Task: estimate the DFT-LDA result for the (110) face of NiLaSi in No. 109 (4.4 Å film).
Answer: work function 3.2 eV

Q: What does r²SCAN give for a (100) film of ordered W0.5Mo0.5Si2 (about 9 Å thick ({110} on the underlying tetragonal axes))?
A: The computed band gap is 0.0 eV.

Task: estimate the vdW-DF result for Nb(Ta) in SnTaSe4 in No. 164 (16.7% Nb) (remark: doubtful).
Answer: density of states within about 0.4 eV of the Fermi level 0.554 states/eV per atom

Task: estimate the rev-vdW-DF2 result for neutral H(i) in ordered WSe0.25Te1.75 in No. 6 (24-atom cell).
Answer: largest shift of a host atom 0.082 Å

Q: What does MACE-MPA-0 (machine-learned potential) give for neutral V(Zr) in cubic Laves phase Ni2Zr (24-atom cell, Ni-rich)?
A: The formation energy is -0.4 eV.

Q: What does HSE give for ordered Zn0.5Cd0.5O in No. 115?
A: The computed band gap is 1.5 eV.

Task: estimate the r²SCAN result for the (010) face of MoIrO5 in No. 38 (5.9 Å film).
Answer: density of states within about 0.2 eV of the Fermi level 0.370 states/eV per atom

Q: What does GGA-PBE give for the (110) face of sphalerite (zinc sulfide) (7.6 Å film)?
A: The computed band gap is 2.5 eV.
Experiment gives bulk ZnS (sphalerite, F-43m) a band gap of 3.7 eV (0 K).

Q: What does GGA-PBE give for vacancy-ordered double perovskite Rb2SnBr6 in Fm-3m?
A: The volume is 37 Å³ per atom.

Q: What does r²SCAN give for P(S) in Pt2KS3 in No. 166 (1 in 12) (remark: doubtful: the moment doesn't fit the electron count, so bands are partly filled on this k-mesh)?
A: The net spin moment of the cell is 0.875 μB and the largest spin moment on one atom is 0.159 μB.

Task: estimate the GGA-PBE result for Ni2GeSi in Pmm2.
Answer: density of states within about 0.2 eV of the Fermi level 0.323 states/eV per atom and mean Fermi velocity 5.754 10⁵ m/s

Task: estimate the r2SCAN+D3(BJ) result for a sheet of MnS2 (manganese disulfide) in No. 2 (1 layer).
Answer: ionization potential 6.1 eV

Task: estimate the DFT-LDA result for a (110) film of GaAs (about 8 Å thick).
Answer: electron affinity 4.2 eV

Q: What does PW91 give for the (110) face of CuAgCo in No. 107 (3.7 Å film)?
A: The density of states within about 0.2 eV of the Fermi level is 0.639 states/eV per atom, the spin polarisation near the Fermi level is -56.75 % and the largest spin moment on one atom is 1.854 μB.

Q: What does r²SCAN give for the (10-10) surface of Mg2Pb in P-3m1 (8.8 Å film)?
A: The work function is 3.7 eV.

Task: estimate the GGA-PBE result for a (100) film of AlMnY (about 10 Å thick (on the ordered crystal's own axes), with Ga for the outermost Al).
Answer: net magnetic moment 0.9 μB per atom

Q: What does r²SCAN give for ThBaTe4 in No. 12?
A: The density of states within about 0.4 eV of the Fermi level is 0.107 states/eV per atom.

Task: estimate the HSE03 result for GeSb2Se2Te2 in No. 160 (remark: doubtful: the step to a band edge, which was taken from another method's bands, may not hold here).
Answer: computed smallest direct gap 0.591 eV

Q: What does rev-vdW-DF2 give for P(Se) (next to 2 Ge and 1 Sn) in ordered Sn0.5Ge0.5Se2 in No. 10 (1 in 16)?
A: The density of states within about 0.4 eV of the Fermi level is 0.405 states/eV per atom.

Task: estimate the TPSS result for Zn2MgO3 in No. 146.
Answer: computed band gap 1.7 eV
In experiments on Zn2MgO3 (alloy, P63mc), the band gap is 3.99 eV (film, optical transmission).

Task: estimate the GGA-PBE result for a neutral Mn vacancy in TiMn2B6 in R-3m (36-atom cell).
Answer: mean outward shift of the defect site's first shell of neighbours -0.033 Å and largest shift of a host atom 0.044 Å

Task: estimate the MACE-MPA-0 (machine-learned potential) result for Ge substituting for Sn in Fe3Sn in P63/mmc (1 in 6).
Answer: substitution energy -0.4 eV

Q: What does r²SCAN give for neutral Zn(Mg) in ordered Mg0.5Zn0.5O in No. 166 (28-atom cell)?
A: The mean outward shift of the defect site's first shell of neighbours is 0.028 Å and the largest shift of a host atom is 0.028 Å.

Task: estimate the r²SCAN result for MoWC in No. 18.
Answer: formation energy -0.1 eV per atom

Task: estimate the GGA-PBEsol result for In2CTe in R3m.
Answer: formation energy 0.5 eV per atom

Task: estimate the HSE result for a sheet of CrSnTe3.
Answer: ionization potential 5.1 eV

Q: What does MACE-MPA-0 (machine-learned potential) give for In2Al3P2As3 in Cm?
A: The shear modulus (Hill average) is 31.89 GPa, the Young's modulus (Hill average) is 83.80 GPa, the highest zone-centre vibration of the computed cell is 408.2 cm⁻¹, the Poisson's ratio (Hill average) is 0.314, the Vickers hardness (empirical estimate) is 4.816 GPa and the longitudinal speed of sound in a polycrystal is 5.382 km/s.

Q: What does r²SCAN give for the (010) face of GaAl2Li3O6 in No. 12 (12.8 Å film)?
A: The mean distance to the nearest neighbour is 1.908 Å, the distance between the film's outermost nuclei is 11.43 Å and the shortest distance between two atoms is 1.757 Å.

Q: What does GGA-PBEsol give for the (010) surface of InGa3P2As2 in Cm (10.0 Å film)?
A: The mean distance to the nearest neighbour is 2.388 Å, the distance between the film's outermost nuclei is 8.534 Å and the shortest distance between two atoms is 2.316 Å.

Task: estimate the GGA-PBEsol result for the (11-20) face of ordered Sr0.25Ca0.75O in No. 166 (6.9 Å film).
Answer: electron affinity 1.4 eV

Task: estimate the GGA-PBEsol result for the (100) face of ordered Al0.2Sc0.8N in No. 87 (10.4 Å film).
Answer: electron affinity 3.2 eV

Q: What does rSCAN give for the (010) face of ordered Cd0.75Zn0.25Se0.5Te0.5 in No. 8 (4.4 Å film)?
A: The electron affinity is 3.6 eV.